First-principles data

ordered As₂S₁.₅Se₁.₅ (space group No. 8), 2D form, thickness 1 layer by HSE06@PBE → calculated band gap 1.4 eV; vs experimental value: bulk As2S1.5Se1.5 (amorphous): optical gap 2.0 eV
NaBa3BiO6 (space group R-3c) by HSE06+D3(BJ) → calculated band gap 3.6 eV
GdYSb₂ (space group No. 166), (11-20) face, film thickness 4.4 Å by DFT-PBE → calculated band gap 0.5 eV
LiCl, slab cut parallel to the (10-10) plane, approx. thickness 14 Å, Br instead of the outermost Cl by revPBE+D3(BJ) → calculated band gap 5.1 eV
ordered Mg₀.₅Zn₀.₅O (space group No. 12), (010) face, film thickness 7.5 Å by HSEsol → calculated band gap 2.4 eV; vs experimental value: Mg0.5Zn0.5O (alloy, P63mc): band gap 4.5 eV (film)
Li₂CaSiO₄ (space group No. 121), (100) face, film thickness 12.6 Å by HSE06@PBE → calculated band gap 5.6 eV
CdHgBe₂S₄ (space group No. 156), (11-20) face, film thickness 5.6 Å by PBE+D3(BJ) → calculated band gap 2.3 eV
ordered Si₀.₃₇₅Ge₀.₆₂₅ (space group No. 215) by DFT (LDA) → calculated band gap 0.3 eV
Janus SnSSe (space group P3m1), sheet, 3 layers by PBE+D3(BJ) → calculated band gap 0.6 eV; vs experimental value: SnSSe (alloy, P-3m1): band gap 1.59 eV (nanostructure, diffuse reflectance)
SnPb₂HgSeTe₃ (space group No. 6) by HSEsol (remark: doubtful: the step to a band edge, which was taken from another method's bands, may not hold here) → calculated band gap 0.0 eV
wurtzite ZnSe, (10-10) face, film thickness 6.9 Å by HSE06@PBE → calculated band gap 2.9 eV; vs experimental value: bulk ZnSe (wurtzite, P63mc): band gap 2.8 eV
MgHfN2 (space group I-42d), (110) surface, 8.6 Å film by HSE06@PBE → calculated band gap 2.4 eV
BiSc₂N₃ (space group No. 71) by DFT-PBE → calculated band gap 0.5 eV
powellite (CaMoO₄) by HSE06@PBE → calculated band gap 5.2 eV; vs experimental value: band gap 4.76 eV (single crystal, optical absorption edge)
MnFeCo (space group I4mm) by DFT-r2SCAN → calculated band gap 0.0 eV
β-PbO (space group Pbcm), sheet, 1 layer by r2SCAN+D3(BJ) → calculated band gap 3.2 eV; vs experimental value: bulk PbO (β-PbO massicot, orthorhombic, Pbcm): band gap 2.7 eV